| formula | space group | system | functional | result | experiment |
|---|---|---|---|---|---|
| Hf2S3 | Fddd | - | r²SCAN | magnetic moment 0.00 μB per atom | - |
| monoclinic NaGeSi₂As₃ | C2/m, no. 12 | - | r2SCAN+rVV10 | calculated band gap 1.20 eV | - |
| monoclinic TeO₂ (tellurium dioxide) | P2, no. 3 | - | GGA-PBEsol | volume 16.1 Å³ per atom | TeO2 (P41212): volume = 14.66 Å³/atom (diffraction) |
| monoclinic CoCa₃NaO₆ | C2/c, no. 15 | - | HSE | calculated band gap 1.99 eV | - |
| hexagonal In₂Ir₆B₃Sb | P6̄2m, no. 189 | - | r²SCAN | formation energy -0.22 eV per atom | - |
| trigonal OsBa₂O₆ | P3̄m1, no. 164 | - | r²SCAN | magnetic moment 0.00 μB per atom | - |
| monoclinic In₁₄ZnMnNaAs₁₆ | C2, no. 5 | - | r²SCAN | bulk modulus 56 GPa | - |
| Rb5Ti4O6F9 | Cm | start: r²SCAN | GW (G0W0@r2SCAN) | calculated band gap 4.80 eV | - |
| monoclinic Al₂Cu₂TeS₃ | C2, no. 5 | - | the study of doping limits (r2SCAN, against HSE06's band edges) | n-type doping limit below the conduction-band bottom 1.03 eV; p-type doping limit above the valence-band top 0.19 eV; lower doping limit 0.19 eV | - |
| LaZn2Ga4 | P-4m2 | (100) surface | GGA-PBEsol | surface energy 0.80 J/m² | - |
| orthorhombic CoW₂B₂ | Immm, no. 71 | - | r²SCAN | calculated band gap 0.00 eV | - |
| trigonal HfPd₅Mg₆Br₃₆ | P321, no. 150 | (101̄3) facet | r²SCAN | surface energy 0.12 J/m² | - |
| triclinic CuGe₁₂Si₁₆P₃ | P1, no. 1 | - | the study of doping limits (r2SCAN, against HSE06's band edges) | n-type doping limit below the conduction-band bottom 1.09 eV; p-type doping limit above the valence-band top 0.38 eV | - |
| monoclinic Hf₄Cd₅Mg₃O₁₆ | C2, no. 5 | - | r2SCAN+rVV10 | volume 13.1 Å³ per atom | - |
| Th2Ge3Te | Ama2 | - | r²SCAN | bulk modulus 82 GPa | - |
| cubic WRbO₃ | Pm3̄m, no. 221 | species: O2 | r2SCAN+rVV10 | energy given off on taking up O2 6.67 eV per molecule; mass that the first step takes up as O2 2.5 % | - |